First-principles data

A neutral Br-on-Pt antisite defect in BrPPt (P3m1) (27-atom cell) was studied in optB88-vdW (remark: doubtful: the average over energy may be far from the value at the Fermi level itself, and can even change the other way), where its DOS near E_F (about ±0.4 eV) equals 0.161 states/eV per atom.
Within PBE0, a neutral interstitial H atom in YNbO₄ (yttrium orthoniobate) (P2/c) (24-atom cell) is found to have a calculated width of the largest electronic gap close to E_F of 3.764 eV, a calculated HOMO-LUMO gap of 1.746 eV, a M_tot per cell of 1 Bohr magnetons and a largest single-site spin moment (m_max) of 0.371 Bohr magnetons. Experimentally, undoped YNbO4 (monoclinic fergusonite, C2/c) has a band gap of 4.56 eV (powder, 300 K, diffuse reflectance).
A neutral Sn-on-Ge antisite defect in GeO₂Sn (P4/nmm) (32-atom cell) was studied in r2SCAN+rVV10, where its mean radial shift ⟨Δr⟩ of the defect's first neighbours (negative if inward) equals 0.074 angstrom and its maximum atomic displacement in the host lattice equals 0.074 angstrom.
Within MACE-MPA-0 (machine-learned potential), the neutral Si vacancy (site 5 of 5) in Ge₃Si₅ (Pmm2) (32-atom cell, Ge-rich) is found to have a formation energy of 2.73 eV.
O₄SiSn (I4₁/amd) was studied in SevenNet-0 (machine-learned potential), where its elastic modulus C44 equals 83.33 GPa, its polycrystalline Poisson's ratio ν (Hill average) equals 0.301, its speed of sound (longitudinal, polycrystalline) equals 7.702 km/s, its speed of sound (shear waves, polycrystal) equals 4.110 km/s and its Debye temperature from elastic wave velocities equals 613.2 K.
Within PET-OMat-S+D3(BJ) (machine-learned potential), the (110) surface of zinc-blende GaN (F-43m) (6.4 Å film) is found to have a surface energy per unit area of 2.11 J m-2.
A neutral Ga vacancy in alpha-Ga2O3 (R-3c) (40-atom cell) was studied in PBE+D3, where its M_tot per cell equals 3 Bohr magnetons and its largest single-site spin moment (m_max) equals 0.511 Bohr magnetons.
Within PBE+D3(BJ), GeS₂Se₂Sn (P2/m) is found to have an average distance from Se to its 3 nearest neighbors of 2.609 angstrom and an average distance from S to its 3 nearest neighbors of 2.540 angstrom.
Within DFT-PBE, CuInTe₂ (copper indium ditelluride) (P3m1) (remark: doubtful) is found to have an elastic modulus C44 of 12.24 GPa, a polycrystalline Poisson's ratio ν (Hill average) of 0.316, a speed of sound (longitudinal, polycrystalline) of 3.300 km/s, a speed of sound (shear waves, polycrystal) of 1.711 km/s and a Debye temperature from elastic wave velocities of 181.0 K. In experiments on CuInTe2 (I-42d), the longitudinal speed of sound is 3.52 km/s (at room temperature, by ultrasonic pulse-echo, on a polycrystal) and the transverse speed of sound is 1.85 km/s (at room temperature, by ultrasonic pulse-echo, on a polycrystal). In experiments on CuInTe2 (chalcopyrite, I-42d), the Debye temperature is 195 K (calorimetric, 0 K value, low-temperature specific heat). In experiments on CuInTe2 (I-42d), the Poisson's ratio is 0.313.
The (100) surface of O'3-NaNiO2 (C2/m) (10.0 Å film) was studied in DFT-r2SCAN, where its mean nearest-neighbor separation equals 1.974 angstrom, its geometric slab thickness excluding atomic radii equals 9.402 angstrom and its minimum atomic pair distance r_min equals 1.843 angstrom.
Within DFT (LDA), Ge substituting for Si in SrSi2 (P4132) (1 in 16) (remark: doubtful: it includes the strain energy of another functional's geometry) is found to have an energy of substitution of -0.08 eV.
Neutral interstitial Si in titanium cobalt nickel silicide Ti₂CoNiSi₈ (Cmmm) (24-atom cell, from the pure elements) was studied in DFT-PBE, where its formation energy equals 0.03 eV.
The (110) face of tantalum titanium carbide TaTiC₂ (P4/mmm) (4.4 Å film) was studied in revPBE (remark: doubtful: it includes the strain energy of another functional's geometry), where its surface energy per unit area equals 1.68 J m-2.
Within HSE06@PBE, the (110) face of thortveitite-type magnesium diarsenate (10.3 Å film) (remark: doubtful: the cells may differ in a second way, such as a distortion that only some of them made, so their differences needn't come from the stated change) is found to have an ionisation energy of 9.07 eV.
Within PBE+D3(BJ), the (112̄0) face of indium gallium phosphide InGaP₂ (R3̄m) (7.6 Å film) is found to have a work function of 4.85 eV.
Within DFT-PBEsol, the (110) face of TlPbI₃ (thallium lead triiodide) (Cmcm) (17.5 Å film) is found to have an ionisation energy of 5.92 eV.
GeO₅SrTi (P2₁/c) was studied in DFT-HSE06, where its calculated width of the largest electronic gap close to E_F equals 4.591 eV and its calculated HOMO-LUMO gap equals 4.591 eV.
the hafnium vanadium oxide Hf₃VO₈ (C222) was studied in DFT (LDA), where its net magnetization equals 0.08 μB/atom.
The (11-20) surface of CdMnTe2 (P-3m1) (8.3 Å film) was studied in DFT-PBEsol, where its mean nearest-neighbor separation equals 2.822 angstrom, its geometric slab thickness excluding atomic radii equals 7.600 angstrom and its minimum atomic pair distance r_min equals 2.792 angstrom.
Within PBE+D3(BJ), the (112̄0) face of Al₂As₃Ga₂Sb (R3m) (10.2 Å film) (remark: doubtful: it includes the strain energy of another functional's geometry) is found to have a surface energy per unit area of 0.79 J m-2.
The (001) surface of Zr2Ag (I4/mmm) (11.9 Å film) was studied in DFT-r2SCAN (remark: doubtful: it includes the strain energy of another functional's geometry), where its surface energy per unit area equals 2.43 J m-2.
Within PET-OMat-S (machine-learned potential), the neutral Hf vacancy (site 1 of 2) in hafnium zirconium nitride Hf₄ZrN₅ (C2/m) (30-atom cell, from the pure elements) is found to have a formation energy of 2.01 eV.
The (001) face of rock-salt scandium(III) nitride (4.5 Å film) was studied in DFT-PBE (remark: doubtful: it includes the strain energy of another functional's geometry), where its surface energy per unit area equals 1.23 J m-2.
A sheet of orthorhombic tungsten(IV) telluride (2 layers) was studied in PBE+D3(BJ), where its energy of cleavage equals 0.58 J m-2.
Within DFT-PBEsol, the indium gallium arsenide InGa₄As₅ (I4̄) is found to have a formation energy per atom of -0.29 eV/atom.
Within PET-OMat-S (machine-learned potential), C₂Hf₃N₄Zr₃ (Pm) is found to have a speed of sound (shear waves, polycrystal) of 3.854 km/s and a Debye temperature from elastic wave velocities of 552.4 K.
Bi substituting for S (next to 3 Mo) in molybdenum zirconium sulfide MoZrS₄ (P6̄m2) (1 in 16) was studied in r2SCAN+rVV10, where its DOS near E_F (about ±0.4 eV) equals 0.330 states/eV per atom.
Cr3Si-type Nb₃Sb was studied in PET-OMat-S (machine-learned potential), where its average volume per atom equals 18.8 Å^3/atom. When it is measured, the volume is 18.24 Å³/atom (diffraction).
A (110) film of InP (indium monophosphide) (about 10 Å thick, with Sb for the outermost P) was studied in r2SCAN+rVV10, where its calculated lowest direct bandgap equals 0.754 eV.
As substituting for Si (site 1 of 5) in Pt8GeSi7 (Pm) (14.3% As) was studied in PBE+SOC, where its DOS near E_F (about ±0.4 eV) equals 0.300 states/eV per atom.
Within DFT (LDA), Mg substituting for Al in copper gallium aluminum oxide CuGaAl₄O₈ (F4̄3m) (1 in 8) is found to have a lattice parameter along the a axis of 8.033 angstrom, an average distance from the impurity site to the 6 nearest atoms of 2.018 angstrom and a relative variation of the volume per atom of 0.792 %.
The (112̄0) face of chromium niobium carbide CrNbC₂ (P6̄m2) (8.7 Å film) was studied in DFT-PBEsol (remark: doubtful), where its work function equals 3.85 eV.